Within DFT (PBE), NaLi2CuTiSe4 (P-42m) is found to have an energy of formation of -1.0 eV per atom.

Within DFT (r2SCAN), hexagonal SbBN₂ (No. 187) is found to have a density of states within about 0.2 eV of the Fermi level of 0.380 states/eV per atom.

Within PET-MAD-S 1.6 (machine-learned potential), rhombohedral Y₂ScInN₄ (No. 160) is found to have a bulk modulus of 166 GPa.

A sheet of InGaSe3 (-2% uniaxial strain in its plane, at right angles to a shortest lattice vector) was studied in DFT (PBE), where its mean distance to the nearest neighbour equals 2.513 Å, its height between the outermost atoms equals 6.566 Å, its shortest distance from Ga to its first shell of neighbours equals 2.359 Å, its longest distance from Ga to its first shell of neighbours equals 2.545 Å and its transverse strain in the plane equals 0.730 %.

alpha-cristobalite SiO2 (P41212) was studied in rVV10, where its energy of formation equals -2.9 eV per atom. In the lab, it shows a formation enthalpy of -3.138 eV/atom (298 K).

orthorhombic Ho₂HfV₂Ga₆ (No. 59) was studied in DFT (PBE), where its volume equals 18 Å³ per atom.

Within PET-OMat-S (machine-learned potential), cubic Sr₄As₃ (No. 220) (remark: without LO-TO splitting) is found to have a top optical phonon of 144 cm⁻¹.

Within PET-MAD-S 1.6 (machine-learned potential), orthorhombic Cd₂ZnTe₃ (No. 44) (-2% biaxial strain in the (010) plane) is found to have a lowest optical phonon at the zone centre (negative if imaginary) of 36.57 cm⁻¹.

Within Stillinger-Weber (force field), zinc-blende ZnS (F-43m) (+2% biaxial strain in the (001) plane) is found to have an energy relative to the unstrained cell of 4.011 meV/atom and a mean in-plane stress, positive in tension of 1.650 GPa.

Within r2SCANh, tetragonal NaMnAs (No. 129) (+6.75% shear strain between [110] and [001]) is found to have a net moment of 0.0 μB per atom.

PbZnS2 (P3m1) was studied in HSE06@PBE, where its calculated band gap equals 1.4 eV.

monoclinic Ti₂ZrMoSi₄ (No. 6) was studied in r2SCAN+rVV10 (remark: doubtful: it includes the strain energy of another functional's geometry), where its energy of formation equals -0.7 eV per atom.

Within DFT (r2SCAN), monoclinic Ga₃Al₃N₅As (No. 8) (+2% biaxial strain in the (001) plane) is found to have a density of states within about 0.4 eV of the Fermi level of 0.033 states/eV per atom.

trigonal Nb₂Mo₂CN₃ (No. 156) was studied in DFT (PBEsol), where its energy of formation equals -0.8 eV per atom.

Within rev-vdW-DF2, CuSn5O6 (P4mm) (+2.4% biaxial strain in the (001) plane) is found to have a volume of 18 Å³ per atom.

orthorhombic GaAl₃Sb₄ (No. 25) was studied in SCAN (remark: doubtful: it includes the strain energy of another functional's geometry), where its energy of formation equals 0.1 eV per atom.

Si (Pm-3m) was studied in DFT (r2SCAN) (remark: doubtful), where its density of states within about 0.4 eV of the Fermi level equals 0.417 states/eV per atom.

hexagonal V₂W₃N₅ (No. 187) (-1.2% uniaxial strain along [0001]) was studied in PET-MAD-S 1.6 (machine-learned potential), where its volume equals 9 Å³ per atom.

Within DFT (PBEsol), B2 ruthenium aluminide (+2% biaxial strain in the (111) plane, other dimensions held) is found to have a lowest optical phonon at the zone centre (negative if imaginary) of 287.9 cm⁻¹.

A two-dimensional crystal of vanadium diselenide (VSe₂) (-0.5% uniaxial strain along a shortest lattice vector) was studied in optB88-vdW (remark: not the ground state; doubtful), where its density of states within about 0.2 eV of the Fermi level equals 0.698 states/eV per atom, its spin polarisation near the Fermi level equals -13.95 % and its largest spin moment on one atom equals 0.326 μB.

BaSrZrTiO6 (Pmm2) (+1.5% biaxial strain in the (001) plane) was studied in MACE-MPA-0 (machine-learned potential), where its energy relative to the unstrained cell equals 5.395 meV/atom and its mean in-plane stress, positive in tension equals 4.035 GPa.

Within DFT (PBEsol), tetragonal La₂CoO₄ (No. 139) is found to have a bulk modulus of 167 GPa.

cubic aluminum antimonide (AlSb) (No. 216) (-0.5% uniaxial strain along [111]) was studied in GW (G₀W₀@PBE), where its calculated smallest direct gap equals 2.272 eV. Measurements on unstrained AlSb (F-43m) find a smallest direct gap of 2.3 eV (300 K).

Within MACE-MPA-0 (machine-learned potential), orthorhombic Al₄P₃Sb (No. 38) is found to have a bulk modulus of 84 GPa.